DFT results

With PET-MAD, harmonic, on a structure that the potential relaxed and DFT didn't, we obtain for BiAl3Te6 in P-31c a minimum optical mode frequency at Γ from a machine-learning force field (MLFF, imaginary modes negative) of 16 cm-1, a highest Γ-point phonon frequency without LO-TO splitting (machine-learning potential) of 356 cm-1, a lowest cell-doubling zone-boundary phonon frequency (MLIP, imaginary modes shown as negative) of 6 cm-1, a MLIP minimum phonon frequency ω$_{min}$ (negative if imaginary, otherwise 0) of 0 cm-1, a highest phonon wavenumber calculated with a machine-learning force field of 365 cm-1 and a ⟨ω$_{ph}$⟩ (ML potential) of 147 cm-1.
With DFT (r2SCAN), we obtain for cubic Ga$_2$NSc$_6$ in No. 225 a B$_0$ of 86 GPa.
Calculations on Zr2Mo2Si in C2/m with DFT (r2SCAN) yield a formation enthalpy of -0.36 eV/atom.
Calculations on monoclinic Na$_4$O$_5$W in No. 15 with DFT (r2SCAN) yield a computed smallest direct gap of 2.97 eV.
With DFT (r2SCAN), we obtain for triclinic Ca$_3$GaLaSb$_4$ in No. 2 a density ρ of 4.79 g/cm3, an energy relative to competing phases of 25 meV/atom, a cohesive energy per atom of 3.67 eV/atom and a DOS at E$_F$ of 0.02 per eV per atom.
Calculations on triclinic Nb$_2$O$_5$Sn in No. 2 with r2SCAN+rVV10 yield a formation enthalpy of -2.50 eV/atom.
With DFT (r2SCAN), we obtain for hexagonal LiMnPd$_2$ in No. 187 a density ρ of 7.79 g/cm3, an energy relative to competing phases of 135 meV/atom, a cohesive energy per atom of 3.60 eV/atom and a DOS at E$_F$ of 0.38 per eV per atom.
Calculations on orthorhombic Cr$_2$Mg$_2$S$_5$ in No. 26 with r2SCAN+rVV10 yield a density ρ of 3.16 g/cm3, an energy relative to competing phases of 21 meV/atom and a cohesive energy per atom of 4.28 eV/atom.
Calculations on tetragonal Na$_2$Nb$_2$OSb$_2$ in No. 139 with DFT (r2SCAN) (remark: the magnetic order is undecided) yield a largest atomic magnetic moment of 0.16 μB, a magnetization of 0.00 T, a magnitude of the spin polarisation P at the Fermi energy of 0.00 % and an energy of the lowest non-ferromagnetic order relative to the ferromagnetic state of -1 meV per magnetic atom.
With hybrid DFT (HSE06), we obtain for tetragonal AlF$_2$HO in No. 141 an atomic volume of 11.8 A^3/atom.
With DFT (r2SCAN), we obtain for cubic C$_3$Co$_3$GeLa$_4$ in No. 223 an atomic volume of 19.2 A^3/atom.
With DFT (r2SCAN), we obtain for Sc3CrC4 in Immm a B$_0$ of 174 GPa.
With G0W0@r2SCAN, we obtain for tetragonal Ca$_2$ClFO in No. 119 (start: r²SCAN) a min. E$_g$^dir (G0W0, r2SCAN start) of 5.58 eV and a smallest vertical gap minus band gap by single-shot GW on r2SCAN orbitals of 0.27 eV.
With r2SCAN+U, we obtain for orthorhombic CoO$_3$Ru in No. 31 an atomic volume of 11.0 A^3/atom.
In the lab, NbSe2 (P63/mmc) shows a volume of 21.44 Å³/atom (diffraction). With DFT (r2SCAN), we obtain for 2H-NbSe$_2$ an atomic volume of 23.7 A^3/atom.
With DFT (r2SCAN), we obtain for orthorhombic AuMg$_2$ in No. 62 a magnetic moment per atom of 0.00 μB per atom.
Calculations on rhombohedral BiCu$_5$Y$_2$ in No. 166 with DFT (r2SCAN) yield an atomic volume of 19.1 A^3/atom.
With DFT (r2SCAN), we obtain for tetragonal Ga$_3$O$_6$Y in No. 137 a density ρ of 6.37 g/cm3, an energy relative to competing phases of 66 meV/atom and a cohesive energy per atom of 5.48 eV/atom.
As measured, Bi2Rh (α, P21/c) has a density of 12.06 g/cm³ (powder, 293 K, annealed at 250 C, immersion in CCl4). With r2SCAN+rVV10, we obtain for triclinic Bi$_2$Rh a density ρ of 11.34 g/cm3, an energy relative to competing phases of 19 meV/atom, a cohesive energy per atom of 3.85 eV/atom and a DOS at E$_F$ of 0.18 per eV per atom.
With r2SCAN+rVV10, we obtain for monoclinic As$_3$Be$_2$PSn$_2$ (11-1) in No. 5 (another cut) a γ$_{surf}$ of 1.02 J m-2.
With r2SCAN+rVV10, we obtain for monoclinic Cd$_3$Fe$_2$Li$_5$Mn$_2$Rb$_7$Se$_{14}$ in No. 5 an atomic volume of 26.4 A^3/atom.
Calculations on Sr2Cu3FeO5 in Cmcm with r2SCAN+U yield a formation enthalpy of -1.60 eV/atom.
Experiment gives F3Fe (R-3c) a volume of 12.98 Å³/atom (diffraction). With r2SCAN+U, we obtain for orthorhombic F$_3$Fe in No. 59 an atomic volume of 12.7 A^3/atom.
With DFT (r2SCAN), we obtain for tetragonal Al$_6$Ir$_7$Mn$_3$ in No. 99 a modulus of elasticity in shear of 111 GPa and a tensile modulus of 283 GPa.
With DFT (r2SCAN), we obtain for monoclinic GaMn in No. 4 an atomic volume of 14.9 A^3/atom.
Calculations on tetragonal NbSnTi$_2$ in No. 131 with DFT (r2SCAN) yield a density ρ of 6.97 g/cm3, an energy relative to competing phases of 79 meV/atom, a cohesive energy per atom of 5.04 eV/atom and a DOS at E$_F$ of 1.15 per eV per atom.
With PBEsol+DMFT at 600 K with a fixed double counting, we obtain for hexagonal Nb$_4$Se$_6$Te$_2$Ti in No. 194 (double counting: fixed, kelvin: 600) a proportion of states on the magnetic ions at the poorer edge of the DMFT band gap, defined as 0 if the gap is absent or set by a broad band of 0.00 %.
Calculations on cubic B$_3$KN$_6$Pb$_4$ in No. 229 with DFT (r2SCAN) yield a B$_0$ of 79 GPa.
With DFT (r2SCAN), we obtain for trigonal Gd$_3$O$_{12}$Tl$_5$ in No. 164 (remark: the magnetic order is undecided) a magnetic moment per atom of 0.00 μB per atom.
Calculations on MnZrSe3 in R-3 with r2SCAN+rVV10 yield a density ρ of 5.43 g/cm3, an energy relative to competing phases of 53 meV/atom and a cohesive energy per atom of 4.77 eV/atom.
Experiment gives O3Sc2 (Ia-3) a density of 3.88 g/cm³ and a cohesive energy of 7.03 eV per atom (with the zero-point motion left in, extrapolated to 0 K, from enthalpies of formation and atomisation). With DFT (r2SCAN), we obtain for hexagonal O$_3$Sc$_2$ in No. 185 a density ρ of 3.82 g/cm3 and a cohesive energy per atom of 7.05 eV/atom.
Calculations on monoclinic AlBiSc$_2$Te$_5$ in No. 6 with r2SCAN+rVV10 yield an atomic volume of 31.3 A^3/atom.